Simulation summary

r2SCAN meta-GGA run on MoCo3SiGe3 [P1], P = 7.5 GPa finished: density of states within about 0.2 eV of the Fermi level = 0.742 states/eV per atom
HSE06 hybrid DFT run on Zn5In2S8 [I-4m2] finished: formation energy = -0.83 eV per atom
mBJ run on Cs2MgCdAg2S4 [C222] finished: mean electron effective mass = 0.52 electron masses
optB88-vdW run on FeRh2Pt3 [P3m1] finished: net magnetic moment = 0.42 μB per atom
LDA+U run on MnBiO4 [I41/amd], up-down-up-down spin configuration finished: largest spin moment on one atom = 1.572 μB, energy relative to the parallel start = 34.94 meV per Mn atom
r2SCAN meta-GGA run on LaMnSiN [P4/nmm], ferromagnetic (001) sheets with alternating magnetization finished: net magnetic moment = 0.00 μB per atom
TPSS run on cubic ScPb2TaO6 [Fm-3m] finished: formation energy = -2.40 eV per atom
SevenNet-l3i5+D3(BJ) (machine-learned potential) run on CaSn2ZnO4 [Imm2] (remark: without LO-TO splitting) finished: highest zone-center phonon frequency = 516 cm⁻¹
MACE-MPA-0 (machine-learned potential) run on RuAg2Cu3 [P3m1] (remark: without LO-TO splitting) finished: highest zone-center phonon frequency = 207 cm⁻¹
DFT (PBEsol) run on Hf2O3 [C2/m], -0.75% uniaxial strain along [010] finished: density of states within about 0.2 eV of the Fermi level = 0.350 states/eV per atom, energy relative to the unstrained cell = 0.387 meV/atom, uniaxial stress, positive in tension = -1.498 GPa
r2SCAN50 run on In8P3Sb5 [Cm], Cm site ordering, fraction of unlike pairs = 29% finished: theoretical smallest direct gap = 2.245 eV
MS0 run on LaNi2Al2 [P4/nmm] finished: density of states within about 0.2 eV of the Fermi level = 0.744 states/eV per atom
DFT-LDA run on C6H10INPbS2 [P-1] (remark: doubtful: it includes the strain energy of another functional's geometry) finished: formation energy = -0.26 eV per atom
MACE-MPA-0 (machine-learned potential) run on PdAgSn [P4/nmm] (remark: without LO-TO splitting) finished: highest zone-center phonon frequency = 153 cm⁻¹
r2SCAN meta-GGA run on Ti2Au2C [R-3m] finished: formation energy = -0.65 eV per atom
HSE06 hybrid DFT run on Nb3Ru5Ni4 [Pmmm], -2% equibiaxial strain in (100) finished: theoretical band gap = 0.00 eV
DFT (PBEsol) run on Mo4GaTe4Se4 [F-43m], -0.75% equibiaxial strain in (001) finished: volume = 22.7 Å³ per atom [observed: unstrained Mo4GaTe4Se4 (F-43m): volume = 23.03 Å³/atom (diffraction)]
HSE06 hybrid DFT run on Ge6S3Se2Te [Cm] finished: theoretical smallest direct gap = 0.393 eV
DFT (PBEsol) run on Cs5AuAsP [R-3m], R-3m site ordering, fraction of unlike pairs = 100% finished: mean electron effective mass = 0.42 electron masses
DFT (PBEsol) run on Fe4PtPdNi2 [Cmmm], at 10 GPa finished: longitudinal speed of sound in a polycrystal = 5.981 km/s, transverse speed of sound in a polycrystal = 3.124 km/s, elastic Debye temperature = 459.7 K
SevenNet-l3i5 (machine-learned potential) run on magnesium antimonate (MgSb2O6) [P-31m] finished: elastic constant C44 = 44.48 GPa, Poisson's ratio (Hill average) = 0.279, longitudinal speed of sound in a polycrystal = 5.859 km/s, transverse speed of sound in a polycrystal = 3.244 km/s, elastic Debye temperature = 467.2 K
HSE06+D3 run on GaSCl [Amm2], -0.75% equibiaxial strain in (001) finished: mean electron effective mass = 0.33 electron masses
DFT (PBEsol) run on NbZr2C2 [Immm] finished: formation energy = -0.71 eV per atom
r2SCAN meta-GGA run on MgZnO2 [R-3m] finished: energy relative to the Cm structure = -4.01 meV/atom